First-principles data

According to DFT-LDA, Cd₂ZnSeTe₂ in Imm2, No. 44 has a lattice constant a of 4.313 Å, a lattice constant b of 4.345 Å, a lattice constant c of 18.46 Å, a density of 5.993 g/cm³, a mean distance to the nearest neighbour of 2.615 Å and a mean distance from Se to its 4 nearest neighbours of 2.554 Å. At the GGA-PBE level, LaYCl6 in P-6 shows an elastic Debye temperature of 246.8 K. According to GGA-PBE, the neutral Zr_Hf defect (site 2 of 2) in Hf₃ZrO₈ in Amm2, No. 38 (24 atoms/cell) has a calculated widest gap near the Fermi level of 4.364 eV and a calculated gap between filled and empty levels of 4.364 eV. At the GGA-PBE level, the neutral Co_Al defect (next to 8 Al and 4 Mo) in TiMoCoAl₅ in P4/mmm, No. 123 (32-atom host supercell, chemical potentials taken from the elemental phases) shows a defect formation energy of 0.97 eV. At the DFT-LDA level, the neutral v_As defect in zinc-blende gallium monoarsenide (supercell of 32 atoms, under gallium-rich conditions) (remark: doubtful: it includes the strain energy of another functional's geometry) shows a defect formation energy of 3.10 eV. According to HSE, Cs₂TiCl₃Br₃ in R3m, No. 160 has a calculated band gap of 2.87 eV. According to PBE+D3(BJ), a two-dimensional structure of InGaSSe in R3m, No. 160 (2L) has a cleavage energy of 0.32 J/m2. According to GGA-PBE, Be₂Cd₄ZnHgSe₈ in Cm, No. 8 has a hole mass (harmonic mean over directions) of 0.219 m_e and an energy of mixing from BeCd2ZnSe4 and BeCd2HgSe4 in the Pm structure of 2.235 meV/atom. At the r²SCAN level, B4Sb3P in P-43m shows a volume of 16.3 Å³/atom. According to DFT-LDA, a two-dimensional structure of Sn₃SSe₅ in P31m, No. 157 (1-layer-thick film) has a calculated smallest direct gap of 1.126 eV. In experiments on bulk Sn3SSe5 (alloy, P-3m1), the optical gap is 1.41 eV (300 K, piezoreflectance). At the BLYP level, the Cl_O defect (4-fold site) in Ba₂SrSn₃O₉ in P-3m1, No. 164 (substituted fraction x = 1/18) (remark: doubtful: it includes the strain energy of another functional's geometry) shows a substitution energy of 1.73 eV. At the r²SCAN level, a (110) slab of PdNi₃ in Pmmm, No. 47 (8.3 Å thick film) shows a work function of 4.85 eV. At the GGA-PBE level, InGa₂Al₂Sb₅ in R3m, No. 160 shows an energy of formation of -0.14 eV/atom. At the GGA-PBE level, zirconium titanate in Pnc2, No. 30 shows a static permittivity of 40.9. Experimentally, ZrTiO4 (Pbcn) has a static permittivity of 42 (microwave range). According to HSE06@PBE, a (10-10) slab of wurtzite zinc monoselenide (3.4 Å thick film) has an ionization energy of 6.40 eV. In experiments on ZnSe (F-43m), the ionisation energy is 6.82 eV (vacuum-cleaved surface). At the HSE level, a (010) slab of α-stannous sulfide (6.0 Å thick film) shows a calculated band gap of 1.33 eV. In experiments on bulk SnS (orthorhombic, Pnma), the band gap is 1.08 eV. According to SevenNet-l3i5 (machine-learned potential), PbSnSTe in R3m, No. 160 has a volume of 29.6 Å³/atom. At the r²SCAN level, a (11-20) slab of MnFeNi in P3m1, No. 156 (3.7 Å thick film) (remark: doubtful) shows a work function of 4.47 eV. At the PBE+D3 level, a (10-11) slab of epsilon-diindium trisulfide (5.5 Å thick film) shows a calculated smallest direct gap of 1.384 eV. As measured, bulk In2S3 (β, I41/amd) has a smallest direct gap of 2.03 eV (300 K, optical). According to r²SCAN, a (100) slab of α-potassium acid fluoride (8.2 Å thick film) has an ionization energy of 8.60 eV. At the HSE level, the (001) surface of SrNiO2 in Cmcm (7.4 Å film) shows a net moment of 0.25 μB/atom. At the r²SCAN level, the O_N defect in tetrairon mononitride in Pm-3m, No. 221 (25% O-doped) shows a density of states within about 0.4 eV of the Fermi level of 0.685 states/eV per atom, a spin polarisation near the Fermi level of -79.26 %, a net spin moment of the cell of 43.21 μB and a largest spin moment on one atom of 3.038 μB. At the PBE+D3(BJ) level, a two-dimensional structure of AlVSe₂Te₂ in Pm, No. 6 (1-layer-thick film) (remark: doubtful) shows a spin polarisation near the Fermi level of 51.52 %. According to r²SCAN, a neutral B interstitial in YB6 in Pm-3m (28-atom cell, Y-rich) has a defect formation energy of 4.38 eV. According to HSE, a two-dimensional structure of boron monoarsenide in Fmm2, No. 42 (2L) (remark: doubtful: the cell's symmetry or starting geometry may have kept it from a lower structure) has an electron affinity of 4.18 eV. According to PET-OMat-S (machine-learned potential), a (111) slab of antifluorite diberyllium boride (15.8 Å thick film) has a surface energy of 1.47 J/m2. According to GGA-PBEsol, a (11-20) slab of CuPt-ordered GaAlAs₂ (6.0 Å thick film) has an ionization energy of 5.21 eV. At the r²SCAN level, a (10-11) slab of lithium zirconium nitride in P-3m1, No. 164 (10.0 Å thick film) shows an electron affinity of 2.00 eV. At the DFT-LDA level, a two-dimensional structure of indium(II) telluride in P6₃/mmc, No. 194 (3L) shows an ionization energy of 5.02 eV. At the MACE-MPA-0 (machine-learned potential) level, PbSn in R-3m shows an energy of formation of 0.03 eV/atom. At the RPBE level, the neutral Ge_N defect (site 6 of 8) in GeSi₅N₈ in Pm, No. 6 (28 atoms/cell) (remark: doubtful) shows a net spin moment of the cell of 0.499 μB and a largest spin moment on one atom of 0.099 μB. At the MEAM (force field) level, the (001) surface of Cr in Im-3m (12.7 Å film) shows a surface energy of 2.35 J/m2. In experiments on Cr (bcc, Im-3m), the mean surface energy is 2.2 J/m².